First-principles data

formula & symmetry & system & method & remark & result & experiment \\
\hline
Co$_3$VB$_2$ & P6/mmm, hexagonal & - & PBEsol+DMFT & - & maximum dynamically screened moment of a d shell in the paramagnetic state 0.721 Bohr magnetons; max. d-shell μ$_{inst}$ 2.031 Bohr magnetons; mass enhancement factor 1.533 & - \\
SnTe & P6$_3$/mmc, hexagonal & - & r2SCAN meta-GGA & - & V/N 33.0 Å³/atom & SnTe (Fm-3m): volume = 31.55 Å³/atom (diffraction) \\
cubic HfO$_2$ & Fm$\bar{3}$m, cubic & - & HSE06 hybrid DFT & - & calculated min. direct gap 5.413 eV & HfO2 (monoclinic, P21/c): smallest direct gap = 5.61 eV (powder, 300 K, diffuse reflectance) \\
CoRh & P-3m1 & - & PET-OMat-S (machine-learned potential) & - & elastic modulus C$_{44}$ 85.19 GPa; isotropic Poisson ratio (VRH) 0.281; longitudinal sound speed in the polycrystalline material 5.713 km/s; transverse sound velocity v$_t$ of the polycrystalline aggregate 3.152 km/s; θ$_D$ from the mean sound velocity 448.4 K & - \\
NiCo$_3$Hf$_2$Si$_4$ & P$\bar{4}$m2, tetragonal & - & PET-OMat-S (machine-learned potential) & - & V/N 13.4 Å³/atom & - \\
C$_6$H$_{18}$Cr$_2$N$_{12}$ & R$\bar{3}$, rhombohedral & uniaxial strain ε = +0.8% along [1$\bar{1}$00] & r²SCAN+rVV10 & - & electron effective mass 3.80 m0 & - \\
KTaO3 & Pnma & at 3 GPa & PBEsol0 & - & calculated min. direct gap 4.105 eV & KTaO3 (Pm-3m) at ambient pressure: smallest direct gap = 4.35 eV (single crystal, spectroscopic ellipsometry) \\
Gd$_2$CN$_2$O$_2$ & P$\bar{3}$m1, trigonal & - & r2SCAN meta-GGA & - & V/N 14.5 Å³/atom & - \\
YbLaH$_2$O$_4$ & Pm, monoclinic & under biaxial strain of -2.4% in the (100) plane, other dimensions fixed & RS-DDH & 4f levels left out & calculated energy gap 6.28 eV & - \\
SbGa$_3$P$_2$As$_2$ & Cm, monoclinic & - & GFN1-xTB (tight binding) & - & lowest zone-centre optic mode frequency (negative when imaginary) 43.27 cm^-1 & - \\
MnZrGe & P$\bar{6}$2m, hexagonal & uud state & DFT-LDA & doubtful: it relaxed to a cell whose proportions differ from the given one's by over 8% & net spin moment 0.00 μ_B/atom & - \\
Co$_2$CrGe Heusler alloy & - & - & r²SCAN-L & - & net spin moment 1.00 μ_B/atom & - \\
Cd$_5$MgS$_4$Te$_2$ & P3m1, trigonal & - & HSE06 hybrid DFT & - & calculated min. direct gap 0.796 eV; m$_h$* (harmonic average over directions) 0.359 m0 & - \\
Sn$_2$CuNi$_8$Ag & P3m1, trigonal & - & r²SCAN+rVV10 & - & V/N 12.4 Å³/atom & - \\
InAl$_5$P$_2$As$_4$ & P3m1, trigonal & uniaxial strain ε = -1% along [1$\bar{1}$00] & DFT (PBEsol) & - & electron effective mass 0.33 m0 & - \\
SrSbO$_3$ & C2/m, monoclinic & - & MACE-MPA-0 (machine-learned potential) & - & compression modulus 114 GPa & - \\
Ga$_2$Mn$_5$Si & I4/mmm, tetragonal & - & DFT (PBEsol) & doubtful & net spin moment 0.00 μ_B/atom & - \\
Nb5Mo3 & P4/mmm & - & r2SCAN meta-GGA & - & V/N 17.0 Å³/atom & - \\
Sb2InSn & P4/mmm & -2% biaxial strain in the (001) plane & HSE06 hybrid DFT & - & calculated energy gap 0.00 eV & - \\
Zn7CuO8 & P4/mmm & -2% biaxial strain in the (110) plane & DFT (PBEsol) & - & net spin moment 0.03 μ_B/atom & - \\
AlCd$_3$Pt$_4$ & I4/mmm, tetragonal & - & DFT (PBEsol) & doubtful & isotropic Poisson ratio (VRH) 0.342; longitudinal sound speed in the polycrystalline material 4.196 km/s & - \\
Y$_4$CNS$_2$ & P2/m, monoclinic & under biaxial strain of +1.6% in the (001) plane, other dimensions fixed & r2SCAN meta-GGA & - & electronic density of states near the Fermi level (within about 0.2 eV) 0.218 states/eV per atom; energy relative to the unstrained structure 8.267 meV/atom; mean in-plane normal stress in the tension-positive convention 4.357 GPa & - \\
MoSnCu$_6$S$_8$ & F$\bar{4}$3m, cubic & shear strain of +5.4% between the [110] and [001] directions & MACE-MPA-0 (machine-learned potential) & - & energy relative to the unstrained structure 4.909 meV/atom; τ 1.448 GPa & - \\
Sr$_4$CdO$_5$ & C2/m, monoclinic & - & HSE06 hybrid DFT & - & calculated min. direct gap 3.998 eV & - \\
NiCaSi$_2$ & R$\bar{3}$m, rhombohedral & - & HSE06 hybrid DFT & - & E$_f$ -0.58 eV/atom & - \\
ordered Hf$_{0.75}$Ti$_{0.25}$S$_2$ & - & isolated sheet, biaxially strained in plane by -1.5% & HISS & - & calculated min. direct gap 1.839 eV & - \\
AgRh$_6$Co & P4/mmm, tetragonal & - & HSE06 hybrid DFT & not the ground state & calculated energy gap 0.00 eV & - \\
Ga$_2$Al$_2$In$_3$Sb$_2$As$_5$ & Cm, monoclinic & - & r²SCAN+D3(BJ)-ATM & - & E$_f$ -0.34 eV/atom & - \\
SbIn$_3$Se$_6$ & P2$_1$/m, monoclinic & - & r2SCAN meta-GGA & - & crystallographic density D$_x$ 5.591 g cm⁻³; mean distance to the closest neighbouring atom 2.626 Å; cell parameter a 11.26 Å; b lattice parameter 4.052 Å; c-axis length 13.31 Å; ∠(a, c) of the conventional cell 113.2 ° & - \\
SnZn$_2$Au$_8$ & C2/m, monoclinic & - & r2SCAN meta-GGA & doubtful: the k-mesh, or the interpolation on it, may be too coarse & cell parameter a 14.83 Å; b lattice parameter 4.037 Å; c-axis length 6.713 Å & - \\
Cu$_2$Mg$_2$Ba$_3$As$_4$ & P$\bar{3}$m1, trigonal & - & optB88-vdW & - & calculated energy gap 0.27 eV & - \\
L10 FeNi & - & - & r2SCAN meta-GGA & - & electronic density of states near the Fermi level (within about 0.2 eV) 0.609 states/eV per atom; ⟨v$_F$⟩ 5.284 10⁵ m/s; spin polarization near E$_F$ -56.02 %; maximum local spin moment 2.930 Bohr magnetons & FeNi (alloy, Fm-3m): ordered moment = 2.6 μB (for Fe, neutron diffuse scattering) \\